- YInN2 in P4/mmm, +2% biaxial strain in the (001) plane: DFT-PBEsol average volume per atom 13.9 Å3/atom
- VSnS4 in C2/m: DFT (LDA) average volume per atom 18.6 Å3/atom
- 4H-SiC in P63mc: CHGNet 0.3.0 (machine-learned potential) average volume per atom 10.5 Å3/atom; vs experiment: SiC (24-layer polytype, R3m): volume = 10.37 Å³/atom (diffraction)
- Cd4Zn2SSe5 in P3m1, -1.5% biaxial strain in the (0001) plane: MACE-MPA-0 (machine-learned potential) average volume per atom 26.8 Å3/atom
- Y2Ni2O3S3 in P-4m2: DFT-PBEsol average volume per atom 14.5 Å3/atom
- HfSnS4 in P21/c: DFT-PBE average volume per atom 22.9 Å3/atom
- TaTiN in P4/nmm, -1% biaxial strain in the (100) plane: PET-OMat-S (machine-learned potential) average volume per atom 12.8 Å3/atom
- Sr2YNbO6 in P4/mmm: SevenNet-l3i5 (machine-learned potential) average volume per atom 15.2 Å3/atom; vs experiment: Sr2YNbO6 (P21/c): volume = 14.05 Å³/atom (293 K, diffraction)